Computed values

GGA-PBEsol gives a neutral Cl vacancy in MgAgCl3 (R-3) (40-atom cell) a total spin moment per cell of 1 μB and a largest single-site spin moment (m_max) of 0.137 μB.

SevenNet-0 (machine-learned potential) gives substitutional silicon on the carbon site in Nb3HfCN2 (No. 5) (1/5 substitution) a substitution energy of 2.22 eV.

rVV10 predicts that 1T-SiTe2 (No. 164) has an electronic density of states near the Fermi level (within about 0.4 eV) of 0.541 states/eV per atom.

HSE gives the (110) surface of Zr8C3N2 (C2/m) (11.1 Å film) a calculated bandgap of 0.00 eV.

GGA-PBEsol gives SbNbO4 (No. 15) a cell volume per atom of 12.7 Å3/atom. In experiments on SbNbO4 (Pna21), the volume is 13.47 Å³/atom (diffraction).

MACE-MPA-0 (machine-learned potential) predicts that substitutional tungsten on the tantalum site in GaTa2C MAX phase (No. 194) (1/16 substitution) has a substitution energy of 1.02 eV.

PET-OMat-S (machine-learned potential) predicts that TiCoAl2 (R-3m) has a cell volume per atom of 14.5 Å3/atom.

HSE gives Cl substituting for Te (site 1 of 5) in CdHg5SeTe5 (P1) (1 in 10) (remark: doubtful: it includes the strain energy of another functional's geometry) a substitution energy of -0.18 eV.

HSE gives a BiZrHf(110) slab (No. 107) (13.2 Å thick) a calculated bandgap of 0.00 eV.

r²SCAN predicts that Pd4LaSr3As4 (No. 12) has an E_form of -1.18 eV/atom.

N12 predicts that the (10-10) surface of Cs2PbCl6 (P-3m1) (12.6 Å film) has an EA of 4.70 eV.

MS-PBEl gives a sheet of HfPtS3Se (Pm) (1 layer) (remark: doubtful) an EA of 4.96 eV.

DFT-LDA predicts that Sn3ZrS4Se4 (No. 12) (remark: doubtful: it includes the strain energy of another functional's geometry) has an E_form of -0.61 eV/atom.

DFT-LDA gives a slab model of the (100) surface of CdCsAs (~9 Å thick, indexed on the ordered crystal's axes, outermost As replaced by P) an ionisation energy of 2.68 eV.

HISS gives a neutral Al-on-W antisite (next to 12 Al) in TiW2Al5 (P4/mmm) (32-atom cell) an electronic density of states near the Fermi level (within about 0.4 eV) of 0.311 states/eV per atom.

GGA-PBEsol predicts that Tc substituting for Re in K4Re2OCl10 (Fmmm) (1 in 4) (remark: not the ground state) has a calculated energy separation between the highest filled and lowest empty states of 0.000 eV.

HSE predicts that substitutional sulfur on the iodine site in BaH4O2I2 (No. 15) (1/8 substitution) (remark: doubtful: the result may have an error that comes from the set-up or the analysis) has a largest single-site spin moment (m_max) of 0.568 μB.

r²SCAN-L predicts that Zr2HfSe3TeS2 (No. 8) (remark: doubtful: it includes the strain energy of another functional's geometry) has an energy of mixing ΔE_mix (reference states: HfZr2Se3Te3 and HfZr2Se3S3, both in space group Cm) of 4.748 meV atom⁻¹.

HSE predicts that the (11-20) surface of PdNi3 (R-3m) (3.9 Å film) (remark: doubtful: it includes the strain energy of another functional's geometry) has a surface energy σ of 1.51 J/m2.

r²SCAN predicts that substitutional nickel on the palladium site (site 2 of 4) in BiCu2Pd9 (No. 123) (1/18 substitution) has a substitution energy of 0.24 eV.

GGA-PBEsol gives Ca2Pb2TeS3 (I4/mmm) a calculated bandgap of 0.63 eV.

r²SCAN+rVV10 gives SnPdMgLi (No. 216) (remark: doubtful: it includes the strain energy of another functional's geometry) an E_form of -0.61 eV/atom.

DFT-LDA gives the (010) surface of La2YIn3Te6 (C2/m) (20.0 Å film) (remark: doubtful: it includes the strain energy of another functional's geometry) a surface energy σ of 0.60 J/m2.

GGA-PBEsol predicts that LiH3Si2O6 (No. 43) has a cell volume per atom of 10.0 Å3/atom.

GGA-PBEsol gives a slab model of the (110) surface of Zn2TiMg (thickness ~9 Å, Ag replacing the outermost Mg atoms) a mean distance to the closest neighbouring atom of 2.683 Å, a separation of the outermost nuclei along the surface normal of 6.936 Å and a nearest-neighbour distance from a substitution site to the rest of the slab of 2.687 Å.

GGA-PBEsol predicts that substitutional calcium on the nickel site in NiO (No. 166) (1/14 substitution) has a substitution energy of -4.62 eV.

r²SCAN+D3(BJ) gives the (110) surface of Pd4Cu (I4/mmm) (5.8 Å film) (remark: doubtful) an electronic density of states near the Fermi level (within about 0.2 eV) of 1.599 states/eV per atom.

r²SCAN gives InGaS3 (Cc) an E_form of -0.77 eV/atom.

r²SCAN predicts that a neutral zinc-on-silicon antisite in ZnAg2SiTe4 (No. 121) (vs. pure elements, 32 atoms/cell) has a defect formation energy of -0.39 eV.

HSE predicts that a neutral phosphorus vacancy defect in InY2P (No. 166) (calculated in a cell of 28 atoms) has an electronic density of states near the Fermi level (within about 0.4 eV) of 0.406 states/eV per atom.

r²SCAN predicts that an Al3IrFe2(110) slab (No. 123) (4.1 Å thick) has a work function φ of 4.61 eV.

rVV10 predicts that substitutional silicon on the aluminum site (13-fold site) in Al16Pt7Ti6 (No. 225) (1/16 substitution) has an electronic density of states near the Fermi level (within about 0.4 eV) of 0.341 states/eV per atom.